Ti2PtNiSi4 (space group Pm) by PBE → E_f -0.51 eV per atom
WMo (space group No. 166) by r2SCAN (remark: doubtful: it includes the strain energy of another functional's geometry) → E_f 0.44 eV per atom
Ga2AlAs2Sb (space group No. 119) by PBE+D3 → E_f -0.32 eV per atom
InGaSe3 (space group No. 12) by r2SCAN → E_f -0.54 eV per atom
LiAlTi2O6 (space group No. 25) by MACE-MPA-0 (machine-learned potential) (remark: doubtful: it relaxed to a cell whose proportions differ from the given one's by over 8%) → E_f -2.84 eV per atom
Pt2SSe3 (space group No. 6), Pm configuration, 33% heteroatomic pairs by LDA → E_f -0.40 eV per atom
In2AlAs2Sb (space group No. 44) by optB88-vdW → E_f -0.23 eV per atom
PbSnSbH (space group No. 38) by LDA → E_f 0.19 eV per atom
NbTaAl6 (space group No. 12) by WC (remark: doubtful: it includes the strain energy of another functional's geometry) → E_f -0.37 eV per atom
cubic CsPbBr3 (space group Pm-3m) by PBE → E_f -1.40 eV per atom
MnFeNi6 (space group No. 123) by PBE → E_f -0.11 eV per atom
YZnSi (space group No. 189) by r2SCAN (remark: doubtful: it includes the strain energy of another functional's geometry) → E_f -0.56 eV per atom
AlB3N4 (space group No. 12) by PET-OMAD-S (machine-learned potential) (remark: doubtful: it includes the strain energy of another functional's geometry) → E_f -0.97 eV per atom
YTaO4 (space group No. 12) by MACE-MPA-0+D3(BJ) (machine-learned potential) → E_f -3.38 eV per atom; vs experiment: YTaO4 (M' monoclinic, P2/c): formation enthalpy = -2067 kJ/mol, or -3.571 eV/atom (powder, 298 K, oxide melt solution calorimetry with literature oxide enthalpies)
Sb3AlB2P6 (space group P31m) by PET-MAD-S 1.6 (machine-learned potential) → E_f 0.04 eV per atom
MoTiN2 (space group No. 187) by PBEsol → E_f -1.16 eV per atom
InTe (space group No. 194) by PBEsol → E_f -0.27 eV per atom; vs experiment: InTe (I4/mcm): formation enthalpy = -0.373 eV/atom (298 K)
Ni3AlC (space group No. 221) by TPSS (remark: doubtful: it includes the strain energy of another functional's geometry) → E_f -0.19 eV per atom
ScNbCo2Sn2 (space group No. 160) by PET-OMat-S (machine-learned potential) → E_f -0.34 eV per atom
CaScNH2 (space group No. 187) by rev-vdW-DF2 → E_f -0.53 eV per atom
Ba2TiTaO6 (space group P4/mmm) by PBEsol → E_f -3.15 eV per atom
CsAu3PCl (space group P3m1) by PBEsol (remark: doubtful: it includes the strain energy of another functional's geometry) → E_f -0.31 eV per atom
Pb2SSe (space group No. 38) by rev-vdW-DF2 → E_f -0.57 eV per atom
CdZn5STe5 (space group No. 156) by r2SCAN → E_f -0.57 eV per atom
Sr2PdAu3Ge4 (space group I212121) by PET-OMat-S (machine-learned potential) → E_f -0.55 eV per atom
LaHg3 (space group No. 221) by PBEsol → E_f -0.43 eV per atom
Pt2Co3Ni3 (space group No. 99) by PBE (remark: doubtful: it includes the strain energy of another functional's geometry) → E_f -0.05 eV per atom
GaAl3P4 (space group Cm) by r2SCAN → E_f -0.69 eV per atom
Ge4SSeTe2 (space group No. 6) by SCAN (remark: doubtful: it includes the strain energy of another functional's geometry) → E_f -0.09 eV per atom
Hf3ZrS8 (space group No. 25) by SevenNet-l3i5 (machine-learned potential) → E_f -1.33 eV per atom
BiSeCl (space group No. 62) by r2SCAN+D4 (remark: doubtful: it includes the strain energy of another functional's geometry) → E_f -0.79 eV per atom
BaSb2O6 (space group No. 162) by LDA (remark: doubtful: it includes the strain energy of another functional's geometry) → E_f -2.22 eV per atom